First-principles data

With optB88-vdW, we obtain for LaScGe2O7 in No. 5 a m_h* (harmonic average over directions) of 1.862 m₀.
With MVS, we obtain for InSbSSe2 in No. 156 (applied [11-20]–[1-100] shear of +1.5%) a calculated band gap of 0.95 eV.
With optB86b-vdW, we obtain for HfZr2Ta3Mn6 in No. 65 (remark: doubtful: it includes the strain energy of another functional's geometry) a formation energy of -0.22 eV per atom.
Calculations on Zr2HgN in No. 63 with PBEsol yield a B_0 of 155 GPa.
With SevenNet-l3i5+D3(BJ) (machine-learned potential), we obtain for vacancy-ordered double perovskite Rb2PdCl6 in Fm-3m a volume per atom of 27.0 Å³ per atom. In experiments on it, the volume is 27.69 Å³/atom (diffraction).
With PBEsol, we obtain for Ag2Ni3In in No. 166 a calculated band gap of 0.00 eV.
Calculations on Mg2HfTiAg8 in No. 71 with r2SCAN+SOC (remark: doubtful: it includes the strain energy of another functional's geometry) yield a ΔH_mix relative to MgTiAg4 (Cmmm) and MgHfAg4 (Cmmm) of 0.803 meV per atom.
Calculations on pyrite-type MgSe2 with PET-OMat-S (machine-learned potential) yield an average κ_L at 300 K of 5.765 W/(m·K) and a mean κ_lat of the monoisotopic crystal at T = 300 K of 6.143 W/(m·K).
Calculations on PbMg3Se2Te2 in No. 38 with PBEsol yield an electron band mass of 0.29 m₀.
With HSE06, we obtain for Sc3CuAl2 in P4/mmm a near-Fermi-level density of states (DOS, window half-width ≈ 0.2 eV) of 0.417 states/eV per atom, a Voigt–Reuss–Hill shear modulus of 51.12 GPa, an E_Hill of 127.2 GPa, an elastic stiffness c11 of 123.0 GPa, an elastic stiffness c12 of 54.75 GPa and an elastic stiffness c13 of 69.20 GPa.
With SevenNet-0 (machine-learned potential), we obtain for CdLaZnIn2 in No. 107 a formation energy of -0.36 eV per atom.
With PBEsol, we obtain for TiPt3In2 in No. 123 an elastic stiffness c33 of 189.9 GPa, an elastic stiffness c44 of 53.63 GPa, an unscreened plasma energy averaged over polarisation directions of 4.107 eV, an in-plane Drude plasma frequency of 4.800 eV, an unscreened plasma frequency along c of 2.130 eV and a (ρλ)_avg over directions of 17.28 10⁻¹⁶ Ω m².